Relaxed structures from a DFT study of Cr on Bi's site in Bi2Se3 (R-3m)

They can include metastable forms and reference structures, such as a clean host or a free molecule. Learned potentials proposed many of the starting structures, and made any amorphous part.

A periodic cell (Bi19CrSe30, charge +3), relaxed in r2SCAN+rVV10 with forces of up to 0.14 eV/Å left:
50
Lattice="-10.3616 3.5894 0 -4.1447 -4.7858 -9.76 -6.217 -5.9823 9.76" pbc="T T T"
Se -4.186 -4.799 -9.71
Bi -12.401 -2.364 -7.769
Bi -8.275 -2.431 -7.804
Se -10.347 -3.671 -6.268
Se -14.532 -3.557 -6.278
Se -6.219 -3.634 -6.257
Se -12.393 0.047 -6.235
Se -16.609 -4.787 -3.52
Se -12.451 -4.773 -3.453
Se -8.257 -4.801 -3.465
Se -14.489 -1.227 -3.464
Se -6.194 -1.199 -3.482
Se -10.326 -1.245 -3.427
Bi -18.642 -5.951 -1.959
Bi -14.506 -5.982 -1.943
Bi -10.35 -6.005 -1.924
Bi -6.214 -6.004 -1.91
Bi -12.469 -2.406 -1.877
Bi -8.299 -2.402 -1.938
Bi -4.146 -2.414 -1.912
Bi -10.362 1.228 -1.944
Se -8.311 -7.204 0.013
Se -16.588 -7.141 0.039
Se -12.452 -7.144 0.019
Se -10.3 -3.615 0.042
Se -4.173 0.015 -0.015
Se -8.271 -0.018 0.076
Se -5.923 -3.78 0.237
Se -14.499 -3.293 0.233
Se -12.707 -0.14 0.214
Bi -16.547 -4.817 1.89
Bi -12.491 -4.785 1.92
Bi -8.309 -4.747 1.907
Bi -6.275 -1.224 1.887
Bi -2.012 -1.187 1.865
Cr -14.562 -1.146 1.86
Bi -10.429 -1.149 1.916
Bi -10.348 -8.357 1.998
Se -5.856 -5.784 3.16
Se -4.14 -2.819 3.153
Se -12.793 -2.19 3.175
Se -14.504 -5.975 3.495
Se -10.343 -5.915 3.507
Se -8.347 -2.367 3.459
Se -6.224 -3.611 6.248
Se -8.28 -7.2 6.288
Se -14.575 -3.618 6.254
Se -10.388 -3.534 6.261
Bi -12.429 -4.795 7.809
Bi -8.303 -4.765 7.831

A periodic cell (Bi19CrSe30, charge +3, atomic moments summing to 2 μB), relaxed in r2SCAN+rVV10:
50
Lattice="-10.3616 3.5894 0 -4.1447 -4.7858 -9.76 -6.217 -5.9823 9.76" pbc="T T T"
Se -4.151 -4.775 -9.729
Bi -12.426 -2.406 -7.772
Bi -8.3 -2.407 -7.788
Se -14.517 -3.601 -6.261
Se -6.25 -3.627 -6.26
Se -12.439 0.042 -6.252
Se -10.351 -3.629 -6.242
Se -16.578 -4.801 -3.484
Se -12.446 -4.806 -3.488
Se -8.278 -4.815 -3.488
Se -14.501 -1.199 -3.485
Se -10.321 -1.223 -3.458
Se -6.198 -1.188 -3.479
Bi -8.295 -2.381 -1.963
Bi -18.648 -5.97 -1.912
Bi -14.512 -5.995 -1.94
Bi -10.361 -5.998 -1.931
Bi -6.209 -5.981 -1.939
Bi -12.438 -2.405 -1.925
Bi -4.138 -2.386 -1.924
Bi -10.339 1.236 -1.929
Se -12.451 -7.163 0.007
Se -8.319 -7.191 -0.002
Se -16.568 -7.145 0.033
Se -10.356 -3.603 -0.007
Se -8.281 0 0.022
Se -4.147 0.017 0.015
Se -6.024 -3.725 0.143
Se -14.505 -3.389 0.14
Se -12.629 -0.129 0.129
Cr -14.516 -1.19 1.651
Bi -8.253 -4.763 1.944
Bi -16.563 -4.733 1.942
Bi -2.089 -1.271 1.943
Bi -10.426 -1.209 1.931
Bi -10.38 -8.359 1.989
Bi -12.47 -4.725 1.951
Bi -6.22 -1.273 1.953
Se -5.933 -5.779 3.212
Se -4.148 -2.745 3.219
Se -12.736 -2.203 3.224
Se -14.526 -5.946 3.499
Se -10.356 -5.923 3.508
Se -8.318 -2.39 3.496
Se -8.28 -7.181 6.295
Se -14.538 -3.618 6.288
Se -10.38 -3.551 6.301
Se -6.203 -3.616 6.285
Bi -12.452 -4.797 7.872
Bi -8.287 -4.767 7.867

A periodic cell (Bi19CrSe30, charge +1, atomic moments summing to 2 μB), relaxed in r2SCAN+rVV10 with forces of up to 0.19 eV/Å left:
50
Lattice="-10.3616 3.5894 0 -4.1447 -4.7858 -9.76 -6.217 -5.9823 9.76" pbc="T T T"
Se -4.162 -4.786 -9.741
Bi -12.414 -2.391 -7.784
Bi -8.289 -2.413 -7.789
Se -14.525 -3.58 -6.267
Se -10.342 -3.623 -6.25
Se -6.232 -3.615 -6.25
Se -12.41 0.041 -6.243
Se -16.592 -4.802 -3.487
Se -12.444 -4.804 -3.462
Se -8.277 -4.806 -3.475
Se -14.492 -1.213 -3.483
Se -10.309 -1.231 -3.455
Se -6.214 -1.186 -3.487
Bi -18.664 -5.971 -1.91
Bi -14.523 -5.996 -1.935
Bi -10.36 -6.003 -1.902
Bi -6.218 -5.993 -1.926
Bi -12.44 -2.409 -1.908
Bi -8.289 -2.394 -1.935
Bi -4.138 -2.389 -1.935
Bi -10.346 1.22 -1.924
Se -16.583 -7.165 0.025
Se -12.436 -7.161 0.021
Se -8.293 -7.197 0.012
Se -10.336 -3.589 0.008
Se -8.309 0.001 0.013
Se -4.176 0.004 0.001
Se -6.015 -3.715 0.132
Se -14.486 -3.376 0.137
Se -12.643 -0.104 0.116
Cr -14.513 -1.205 1.657
Bi -8.255 -4.763 1.939
Bi -16.552 -4.745 1.946
Bi -6.207 -1.264 1.935
Bi -2.105 -1.258 1.935
Bi -10.433 -1.189 1.933
Bi -10.367 -8.369 1.99
Bi -12.46 -4.725 1.956
Se -5.909 -5.79 3.207
Se -4.163 -2.749 3.214
Se -12.758 -2.202 3.234
Se -14.492 -5.96 3.506
Se -10.338 -5.935 3.519
Se -8.335 -2.389 3.491
Se -8.275 -7.178 6.272
Se -14.564 -3.613 6.273
Se -6.229 -3.601 6.282
Se -10.393 -3.547 6.279
Bi -12.452 -4.782 7.856
Bi -8.291 -4.77 7.859

A periodic cell (Bi19CrSe30, charge -1), relaxed in r2SCAN+rVV10:
50
Lattice="-10.3616 3.5894 0 -4.1447 -4.7858 -9.76 -6.217 -5.9823 9.76" pbc="T T T"
Se -4.155 -4.778 -9.749
Bi -12.424 -2.393 -7.811
Bi -8.292 -2.391 -7.818
Se -14.519 -3.596 -6.295
Se -10.347 -3.605 -6.274
Se -6.248 -3.615 -6.274
Se -12.399 0.041 -6.27
Se -16.589 -4.801 -3.454
Se -8.287 -4.81 -3.452
Se -14.51 -1.213 -3.472
Se -6.215 -1.202 -3.454
Se -12.453 -4.794 -3.445
Se -10.303 -1.216 -3.427
Bi -18.683 -5.983 -1.9
Bi -14.525 -5.973 -1.917
Bi -10.369 -5.991 -1.905
Bi -6.215 -5.984 -1.907
Bi -12.438 -2.397 -1.899
Bi -8.266 -2.399 -1.904
Bi -4.143 -2.401 -1.928
Bi -10.366 1.2 -1.893
Se -16.585 -7.174 0.013
Se -12.432 -7.184 0.012
Se -8.309 -7.195 -0.001
Se -10.334 -3.592 -0.007
Se -8.3 -0.007 0.015
Se -4.171 0 -0.003
Se -6.014 -3.7 0.135
Se -14.488 -3.36 0.128
Se -12.644 -0.123 0.138
Cr -14.507 -1.192 1.656
Bi -16.538 -4.707 1.946
Bi -12.437 -4.706 1.923
Bi -6.197 -1.275 1.947
Bi -2.125 -1.274 1.94
Bi -10.437 -1.226 1.919
Bi -10.37 -8.368 1.974
Bi -8.213 -4.794 1.96
Se -5.857 -5.754 3.194
Se -4.161 -2.779 3.185
Se -12.785 -2.181 3.193
Se -14.485 -5.94 3.472
Se -10.341 -5.942 3.491
Se -8.327 -2.408 3.475
Se -8.275 -7.188 6.295
Se -14.576 -3.625 6.307
Se -6.228 -3.595 6.29
Se -10.399 -3.543 6.315
Bi -12.467 -4.78 7.883
Bi -8.299 -4.769 7.854

A periodic cell (Bi19CrSe30, charge -1, atomic moments summing to 3.4 μB), relaxed in r2SCAN+rVV10 with forces of up to 0.10 eV/Å left:
50
Lattice="-10.3616 3.5894 0 -4.1447 -4.7858 -9.76 -6.217 -5.9823 9.76" pbc="T T T"
Bi -12.428 -2.403 -7.828
Bi -8.284 -2.396 -7.824
Se -14.522 -3.599 -6.287
Se -10.357 -3.595 -6.289
Se -6.237 -3.598 -6.276
Se -12.418 0.019 -6.29
Se -16.607 -4.798 -3.464
Se -12.46 -4.796 -3.463
Se -8.297 -4.818 -3.47
Se -14.51 -1.212 -3.471
Se -6.209 -1.196 -3.463
Se -10.346 -1.217 -3.425
Bi -18.68 -5.974 -1.893
Bi -14.533 -5.953 -1.9
Bi -10.373 -5.98 -1.899
Bi -6.221 -5.983 -1.918
Bi -12.434 -2.401 -1.899
Bi -8.258 -2.415 -1.904
Bi -4.145 -2.391 -1.924
Bi -10.375 1.205 -1.895
Se -16.595 -7.176 0.005
Se -12.443 -7.181 0.001
Se -8.306 -7.186 -0.004
Se -10.347 -3.59 -0.01
Se -8.297 -0.006 -0.012
Se -4.162 0.002 -0.006
Se -0.027 0.003 -0.002
Se -6.086 -3.653 0.07
Se -14.496 -3.416 0.112
Se -12.607 -0.095 0.12
Cr -14.499 -1.181 1.694
Bi -8.215 -4.786 1.931
Bi -16.531 -4.724 1.931
Bi -12.425 -4.727 1.947
Bi -6.193 -1.262 1.922
Bi -2.121 -1.269 1.935
Bi -10.417 -1.237 1.947
Bi -10.366 -8.369 1.957
Se -5.957 -5.83 3.25
Se -4.161 -2.626 3.275
Se -12.612 -2.288 3.281
Se -14.492 -5.957 3.481
Se -10.32 -5.959 3.485
Se -8.286 -2.407 3.484
Se -8.277 -7.178 6.289
Se -14.574 -3.62 6.311
Se -6.232 -3.586 6.295
Se -10.399 -3.539 6.322
Bi -8.303 -4.767 7.847
Bi -12.465 -4.787 7.885

A periodic cell (Bi19CrSe30, atomic moments summing to 2.7 μB), relaxed in r2SCAN+rVV10 with forces of up to 0.14 eV/Å left:
50
Lattice="-10.3616 3.5894 0 -4.1447 -4.7858 -9.76 -6.217 -5.9823 9.76" pbc="T T T"
Se -4.161 -4.784 -9.743
Bi -12.415 -2.39 -7.788
Bi -8.29 -2.408 -7.802
Se -14.521 -3.586 -6.27
Se -10.344 -3.616 -6.255
Se -6.239 -3.615 -6.258
Se -12.408 0.041 -6.247
Se -16.593 -4.809 -3.482
Se -12.459 -4.803 -3.46
Se -8.297 -4.799 -3.469
Se -14.508 -1.213 -3.485
Se -6.229 -1.191 -3.464
Se -10.319 -1.219 -3.45
Bi -18.667 -5.97 -1.901
Bi -14.528 -5.994 -1.926
Bi -10.368 -5.99 -1.896
Bi -6.225 -5.994 -1.93
Bi -12.44 -2.407 -1.912
Bi -8.299 -2.393 -1.918
Bi -4.135 -2.384 -1.945
Bi -10.354 1.218 -1.906
Se -16.591 -7.17 0.021
Se -12.44 -7.173 0.017
Se -8.304 -7.197 0.007
Se -10.349 -3.584 0.007
Se -8.301 -0.001 0.021
Se -4.159 0 0
Se -6.018 -3.698 0.108
Se -14.498 -3.373 0.116
Se -12.624 -0.102 0.109
Cr -14.504 -1.196 1.63
Bi -8.23 -4.785 1.943
Bi -16.543 -4.727 1.947
Bi -12.45 -4.729 1.941
Bi -6.195 -1.269 1.934
Bi -2.106 -1.265 1.933
Bi -10.429 -1.209 1.939
Bi -10.366 -8.36 1.989
Se -5.897 -5.795 3.221
Se -4.15 -2.754 3.219
Se -12.753 -2.212 3.228
Se -14.494 -5.959 3.49
Se -10.342 -5.937 3.513
Se -8.309 -2.402 3.487
Se -8.257 -7.17 6.273
Se -14.559 -3.619 6.3
Se -6.227 -3.59 6.292
Se -10.402 -3.544 6.289
Bi -12.459 -4.786 7.88
Bi -8.294 -4.768 7.855

A periodic cell (Bi19CrSe30, charge +2, atomic moments summing to 1.4 μB), relaxed in r2SCAN+rVV10:
50
Lattice="-10.3616 3.5894 0 -4.1447 -4.7858 -9.76 -6.217 -5.9823 9.76" pbc="T T T"
Se -4.17 -4.789 -9.738
Bi -12.417 -2.399 -7.798
Bi -8.291 -2.407 -7.802
Se -14.519 -3.585 -6.271
Se -10.348 -3.625 -6.265
Se -6.245 -3.616 -6.262
Se -12.417 0.039 -6.265
Se -16.597 -4.797 -3.477
Se -12.456 -4.793 -3.471
Se -8.283 -4.81 -3.47
Se -14.495 -1.208 -3.475
Se -6.194 -1.19 -3.471
Se -10.315 -1.225 -3.45
Bi -18.661 -5.968 -1.915
Bi -14.518 -5.99 -1.938
Bi -10.373 -5.991 -1.919
Bi -6.216 -5.981 -1.929
Bi -12.439 -2.408 -1.907
Bi -8.291 -2.387 -1.946
Bi -4.14 -2.396 -1.921
Bi -10.34 1.23 -1.925
Se -16.587 -7.161 0.017
Se -12.446 -7.162 0.005
Se -8.306 -7.194 0.004
Se -10.34 -3.594 0.004
Se -8.291 -0.004 0.015
Se -4.165 0.01 0.004
Se -6.022 -3.715 0.14
Se -14.492 -3.374 0.14
Se -12.624 -0.108 0.134
Cr -14.512 -1.195 1.662
Bi -8.248 -4.773 1.946
Bi -16.543 -4.74 1.943
Bi -12.465 -4.736 1.947
Bi -6.217 -1.274 1.944
Bi -2.089 -1.262 1.943
Bi -10.426 -1.199 1.933
Bi -10.378 -8.367 1.984
Se -5.926 -5.798 3.22
Se -4.155 -2.74 3.219
Se -12.732 -2.211 3.225
Se -14.501 -5.957 3.498
Se -10.349 -5.935 3.502
Se -8.321 -2.391 3.49
Se -8.28 -7.183 6.295
Se -14.55 -3.616 6.283
Se -6.225 -3.604 6.288
Se -10.39 -3.545 6.299
Bi -12.456 -4.787 7.871
Bi -8.29 -4.767 7.858

A periodic cell (Bi37CrSe57, atomic moments summing to 2.7 μB), relaxed in r2SCAN+rVV10:
95
Lattice="-4.1447 9.5717 -9.76 -14.5063 3.5894 0 -4.1447 11.9646 9.76" pbc="T T T"
Se -4.149 9.578 -9.75
Bi -16.577 11.96 -7.818
Bi -12.428 11.981 -7.813
Bi -8.291 11.97 -7.818
Se -4.141 7.168 -6.268
Se -14.504 10.765 -6.268
Se -10.362 10.762 -6.269
Se -6.218 10.766 -6.267
Se -16.575 14.361 -6.267
Se -12.407 14.388 -6.261
Se -8.283 14.377 -6.272
Se -10.357 5.978 -3.483
Se -6.204 5.979 -3.476
Se -16.578 9.567 -3.482
Se -12.427 9.565 -3.48
Se -8.279 9.572 -3.479
Se -4.134 9.569 -3.499
Se -10.309 13.134 -3.456
Se -14.486 13.162 -3.477
Se -6.217 13.154 -3.48
Se -16.562 16.745 -3.485
Se -12.445 16.73 -3.462
Se -8.301 16.751 -3.481
Bi -12.427 4.777 -1.927
Bi -8.288 4.785 -1.918
Bi -4.136 4.782 -1.927
Bi -14.495 8.359 -1.93
Bi -10.355 8.368 -1.918
Bi -6.204 8.375 -1.934
Bi -12.42 11.942 -1.897
Bi -16.564 11.961 -1.942
Bi -8.283 11.96 -1.928
Bi -10.342 15.55 -1.887
Bi -18.642 15.556 -1.942
Bi -14.487 15.557 -1.94
Bi -6.221 15.562 -1.924
Bi -8.291 19.146 -1.932
Bi -16.581 19.153 -1.931
Bi -12.437 19.156 -1.911
Se -10.355 3.587 0.008
Se -6.21 3.6 0.008
Se -2.071 3.596 0.007
Se -12.431 7.175 0.002
Se -8.281 7.18 -0.004
Se -14.491 10.753 -0.013
Se -10.346 10.763 0.006
Se -12.438 14.348 0.006
Se -8.29 14.341 0.011
Se -18.651 17.947 -0.012
Se -14.517 17.94 -0.002
Se -10.36 17.934 0.013
Se -20.73 21.531 0.006
Se -16.576 21.54 0.004
Se -12.442 21.529 0.017
Se -4.135 7.396 0.116
Se -6.028 10.662 0.114
Se -16.751 14.253 0.106
Cr -4.144 9.578 1.628
Bi -14.512 6 1.946
Bi -6.178 6.045 1.928
Bi -16.61 9.629 1.927
Bi -8.221 9.567 1.934
Bi -6.183 13.094 1.927
Bi -14.575 13.156 1.925
Bi -16.616 16.687 1.918
Bi -12.446 16.736 1.938
Bi -8.28 16.724 1.945
Bi -18.656 20.317 1.946
Bi -14.528 20.315 1.947
Bi -10.364 20.331 1.942
Bi -10.347 5.987 1.951
Bi -12.425 9.568 1.958
Bi -10.38 13.142 1.951
Se -5.92 8.547 3.222
Se -16.873 12.138 3.216
Se -18.649 15.211 3.218
Se -14.517 8.406 3.496
Se -10.324 8.373 3.5
Se -12.472 11.958 3.498
Se -8.275 11.957 3.49
Se -14.528 15.538 3.484
Se -10.369 15.545 3.495
Se -6.199 15.518 3.494
Se -16.604 19.103 3.495
Se -12.439 19.133 3.494
Se -14.525 10.777 6.267
Se -10.355 10.781 6.283
Se -6.224 10.771 6.28
Se -16.584 14.351 6.27
Se -12.435 14.355 6.282
Se -8.287 14.406 6.305
Se -18.65 17.915 6.271
Bi -14.515 13.164 7.833
Bi -10.374 13.171 7.86
Bi -6.203 13.159 7.856

A periodic cell (Bi19CrSe30, net moment 3 μB), relaxed in HSE06:
50
Lattice="-10.3616 3.5894 0 -4.1447 -4.7858 -9.76 -6.217 -5.9823 9.76" pbc="T T T"
Se -4.162 -4.784 -9.752
Bi -12.414 -2.394 -7.812
Bi -8.287 -2.406 -7.821
Se -14.52 -3.59 -6.316
Se -10.346 -3.61 -6.309
Se -6.238 -3.61 -6.305
Se -12.41 0.036 -6.3
Se -16.592 -4.8 -3.429
Se -12.465 -4.798 -3.417
Se -8.296 -4.792 -3.417
Se -14.509 -1.214 -3.444
Se -10.322 -1.225 -3.406
Se -6.227 -1.194 -3.42
Bi -18.669 -5.966 -1.88
Bi -14.531 -5.996 -1.91
Bi -10.374 -5.986 -1.88
Bi -6.225 -5.986 -1.914
Bi -12.446 -2.408 -1.891
Bi -8.304 -2.384 -1.904
Bi -4.144 -2.389 -1.925
Bi -10.353 1.223 -1.89
Se -16.595 -7.175 0.015
Se -12.438 -7.176 0.011
Se -8.303 -7.196 0.002
Se -10.353 -3.583 0.004
Se -8.298 -0.001 0.015
Se -4.159 -0.001 -0.001
Se -6.022 -3.694 0.113
Se -14.496 -3.375 0.121
Se -12.617 -0.1 0.115
Cr -14.5 -1.194 1.613
Bi -8.225 -4.784 1.927
Bi -16.538 -4.729 1.93
Bi -12.449 -4.73 1.922
Bi -6.191 -1.274 1.914
Bi -2.103 -1.268 1.917
Bi -10.427 -1.21 1.918
Bi -10.366 -8.362 1.967
Se -5.914 -5.808 3.183
Se -4.146 -2.73 3.182
Se -12.727 -2.224 3.184
Se -14.492 -5.955 3.448
Se -8.301 -2.404 3.44
Se -10.337 -5.942 3.46
Se -8.271 -7.177 6.327
Se -14.565 -3.626 6.349
Se -6.232 -3.588 6.343
Se -10.397 -3.542 6.343
Bi -12.462 -4.789 7.903
Bi -8.29 -4.77 7.877

A periodic cell (Bi19CrSe30, charge -1, net moment 4 μB), relaxed in HSE06:
50
Lattice="-10.3616 3.5894 0 -4.1447 -4.7858 -9.76 -6.217 -5.9823 9.76" pbc="T T T"
Bi -12.431 -2.39 -7.83
Bi -8.288 -2.39 -7.831
Se -14.533 -3.6 -6.312
Se -10.355 -3.583 -6.315
Se -6.239 -3.583 -6.31
Se -12.423 0.029 -6.313
Se -16.594 -4.799 -3.436
Se -12.459 -4.795 -3.43
Se -8.299 -4.791 -3.432
Se -14.519 -1.209 -3.44
Se -10.366 -1.203 -3.412
Se -6.227 -1.2 -3.431
Bi -18.682 -5.979 -1.885
Bi -14.529 -5.974 -1.896
Bi -10.37 -5.978 -1.896
Bi -6.225 -5.983 -1.91
Bi -12.436 -2.398 -1.891
Bi -8.275 -2.398 -1.877
Bi -4.154 -2.39 -1.915
Bi -10.374 1.2 -1.89
Se -16.599 -7.184 -0.001
Se -12.437 -7.196 -0.013
Se -8.304 -7.193 -0.011
Se -10.364 -3.585 -0.012
Se -6.175 -3.606 0.007
Se -8.292 0.018 -0.018
Se -4.159 0.012 -0.009
Se -14.502 -3.479 0.064
Se -12.612 -0.102 0.126
Cr -14.485 -1.2 1.699
Bi -10.361 -8.372 1.945
Bi -8.209 -4.789 1.921
Bi -16.527 -4.711 1.917
Bi -12.409 -4.721 1.943
Bi -6.18 -1.257 1.914
Bi -2.131 -1.267 1.931
Bi -10.419 -1.247 1.95
Se -5.974 -5.84 3.229
Se -4.158 -2.568 3.281
Se -12.51 -2.353 3.342
Se -14.491 -5.94 3.446
Se -8.265 -2.414 3.449
Se -10.317 -5.972 3.455
Se -8.291 -7.192 6.319
Se -14.581 -3.628 6.338
Se -10.377 -3.558 6.336
Se -6.229 -3.589 6.324
Bi -12.463 -4.785 7.886
Bi -8.303 -4.77 7.862
Se -6.222 -5.976 9.753

A periodic cell (Bi19CrSe30, charge +3), relaxed in HSE06:
50
Lattice="-10.3616 3.5894 0 -4.1447 -4.7858 -9.76 -6.217 -5.9823 9.76" pbc="T T T"
Bi -12.414 -2.368 -7.771
Bi -8.256 -2.416 -7.841
Se -10.368 -3.648 -6.318
Se -6.182 -3.578 -6.318
Se -14.553 -3.537 -6.318
Se -12.412 0.03 -6.284
Se -16.63 -4.775 -3.49
Se -6.163 -1.213 -3.451
Se -12.467 -4.767 -3.409
Se -8.26 -4.792 -3.441
Se -10.287 -1.257 -3.377
Se -14.476 -1.232 -3.405
Bi -18.656 -5.936 -1.981
Bi -10.363 1.222 -1.954
Bi -14.492 -5.974 -1.915
Bi -10.348 -6.012 -1.932
Bi -6.252 -6.033 -1.914
Bi -8.289 -2.401 -1.945
Bi -4.109 -2.41 -1.882
Bi -12.507 -2.414 -1.848
Se -12.465 -7.174 -0.036
Se -8.305 -7.199 -0.033
Se -16.595 -7.134 0.046
Se -4.161 0.025 -0.044
Se -0.057 -0.023 0.047
Se -10.246 -3.646 0.088
Se -8.193 -0.049 0.105
Se -14.49 -3.383 0.162
Se -12.716 -0.146 0.24
Se -5.864 -3.794 0.308
Bi -16.572 -4.9 1.813
Bi -1.964 -1.131 1.811
Bi -12.542 -4.72 1.9
Bi -8.355 -4.703 1.92
Bi -6.356 -1.179 1.881
Bi -10.512 -1.145 1.926
Cr -14.679 -1.042 1.917
Bi -10.328 -8.312 1.982
Se -5.782 -5.79 3.139
Se -4.101 -2.874 3.193
Se -12.777 -2.216 3.191
Se -14.53 -5.98 3.434
Se -8.352 -2.367 3.439
Se -10.309 -5.897 3.464
Se -8.263 -7.249 6.337
Se -14.585 -3.631 6.291
Se -6.221 -3.606 6.273
Se -10.377 -3.541 6.301
Bi -12.403 -4.83 7.801
Bi -8.321 -4.748 7.855

A periodic cell (Bi19CrSe30, charge +3), relaxed in HSE06 with forces of up to 0.13 eV/Å left:
50
Lattice="-10.3616 3.5894 0 -4.1447 -4.7858 -9.76 -6.217 -5.9823 9.76" pbc="T T T"
Se -4.179 -4.806 -9.715
Bi -12.404 -2.403 -7.793
Bi -8.281 -2.411 -7.801
Se -14.552 -3.601 -6.318
Se -10.341 -3.649 -6.291
Se -6.209 -3.644 -6.285
Se -12.381 0.048 -6.294
Se -16.598 -4.813 -3.451
Se -14.521 -1.206 -3.461
Se -6.22 -1.209 -3.459
Se -12.459 -4.803 -3.435
Se -8.302 -4.797 -3.425
Se -10.318 -1.227 -3.418
Bi -4.161 -2.398 -1.95
Bi -14.507 -5.99 -1.928
Bi -10.376 -5.994 -1.887
Bi -6.227 -5.977 -1.925
Bi -18.646 -5.95 -1.898
Bi -12.446 -2.409 -1.909
Bi -8.301 -2.381 -1.93
Bi -10.365 1.238 -1.915
Se -12.442 -7.173 0.021
Se -8.3 -7.189 0.013
Se -10.365 -3.593 -0.008
Se -8.282 0.01 0.027
Se -4.16 0.003 0.01
Se -16.586 -7.19 0.054
Se -6.012 -3.719 0.118
Se -14.494 -3.363 0.146
Se -12.634 -0.116 0.14
Cr -14.498 -1.179 1.633
Bi -8.229 -4.774 1.93
Bi -16.521 -4.732 1.935
Bi -12.464 -4.722 1.923
Bi -6.238 -1.253 1.905
Bi -10.448 -1.206 1.906
Bi -2.082 -1.245 1.917
Bi -10.343 -8.353 1.978
Se -5.945 -5.792 3.197
Se -4.16 -2.733 3.156
Se -12.723 -2.206 3.2
Se -8.327 -2.38 3.445
Se -14.493 -5.95 3.468
Se -10.335 -5.927 3.464
Se -8.281 -7.174 6.317
Se -14.564 -3.62 6.336
Se -6.218 -3.621 6.337
Se -10.36 -3.54 6.344
Bi -12.462 -4.789 7.876
Bi -8.289 -4.775 7.901

A periodic cell (Bi19CrSe30, charge +3, net moment 2 μB), relaxed in HSE06:
50
Lattice="-10.3616 3.5894 0 -4.1447 -4.7858 -9.76 -6.217 -5.9823 9.76" pbc="T T T"
Se -4.151 -4.771 -9.724
Bi -12.424 -2.417 -7.782
Bi -8.299 -2.415 -7.794
Se -14.521 -3.611 -6.289
Se -10.354 -3.637 -6.268
Se -6.242 -3.642 -6.3
Se -12.431 0.037 -6.29
Se -12.462 -4.816 -3.465
Se -8.287 -4.805 -3.456
Se -14.503 -1.191 -3.459
Se -16.576 -4.804 -3.447
Se -10.313 -1.217 -3.429
Se -6.204 -1.18 -3.446
Bi -8.294 -2.375 -1.951
Bi -18.652 -5.962 -1.887
Bi -14.516 -5.993 -1.921
Bi -10.37 -5.987 -1.914
Bi -6.214 -5.974 -1.937
Bi -12.437 -2.406 -1.925
Bi -4.139 -2.381 -1.917
Bi -10.339 1.242 -1.912
Se -12.449 -7.165 0.01
Se -8.316 -7.182 -0.003
Se -16.572 -7.142 0.043
Se -10.366 -3.598 -0.004
Se -8.274 -0.001 0.024
Se -4.145 0.018 0.02
Se -6.037 -3.721 0.123
Se -14.503 -3.4 0.123
Se -12.616 -0.137 0.108
Cr -14.511 -1.197 1.602
Bi -8.248 -4.76 1.937
Bi -16.556 -4.728 1.933
Bi -12.472 -4.725 1.943
Bi -6.216 -1.286 1.945
Bi -2.087 -1.292 1.927
Bi -10.428 -1.217 1.923
Bi -10.375 -8.359 1.976
Se -5.93 -5.774 3.177
Se -4.141 -2.76 3.179
Se -12.733 -2.209 3.187
Se -14.532 -5.941 3.469
Se -10.358 -5.927 3.477
Se -8.303 -2.397 3.467
Se -8.281 -7.176 6.335
Se -14.549 -3.611 6.336
Se -6.201 -3.603 6.33
Se -10.38 -3.537 6.348
Bi -12.459 -4.794 7.891
Bi -8.284 -4.76 7.889

A periodic cell (Bi19CrSe30, net moment 3 μB), relaxed in DD-RSH-CAM:
50
Lattice="-10.3616 3.5894 0 -4.1447 -4.7858 -9.76 -6.217 -5.9823 9.76" pbc="T T T"
Bi -12.415 -2.394 -7.807
Bi -8.287 -2.405 -7.816
Se -14.518 -3.588 -6.298
Se -10.346 -3.608 -6.292
Se -6.237 -3.609 -6.289
Se -12.411 0.036 -6.283
Se -14.51 -1.215 -3.462
Se -16.594 -4.801 -3.446
Se -12.464 -4.8 -3.435
Se -8.297 -4.793 -3.434
Se -10.324 -1.226 -3.425
Se -6.227 -1.192 -3.438
Bi -18.669 -5.967 -1.886
Bi -14.531 -5.997 -1.919
Bi -10.374 -5.986 -1.885
Bi -6.226 -5.988 -1.921
Bi -12.446 -2.408 -1.899
Bi -8.305 -2.383 -1.912
Bi -4.144 -2.387 -1.933
Bi -10.353 1.223 -1.898
Se -16.594 -7.174 0.015
Se -12.439 -7.175 0.011
Se -8.302 -7.195 0.003
Se -10.352 -3.582 0.004
Se -8.299 -0.002 0.014
Se -4.159 -0.002 0
Se -0.017 0.001 0.008
Se -6.029 -3.689 0.11
Se -14.497 -3.382 0.117
Se -12.611 -0.097 0.111
Cr -14.5 -1.194 1.622
Bi -8.227 -4.785 1.935
Bi -16.539 -4.731 1.937
Bi -12.448 -4.732 1.929
Bi -6.192 -1.27 1.921
Bi -2.102 -1.266 1.923
Bi -10.424 -1.211 1.926
Bi -10.366 -8.362 1.972
Se -5.922 -5.812 3.206
Se -4.146 -2.719 3.204
Se -12.719 -2.229 3.207
Se -14.491 -5.954 3.466
Se -10.338 -5.942 3.478
Se -8.3 -2.403 3.459
Se -8.271 -7.177 6.31
Se -14.562 -3.626 6.332
Se -6.232 -3.588 6.328
Se -10.396 -3.546 6.325
Bi -12.461 -4.788 7.897
Bi -8.29 -4.771 7.871
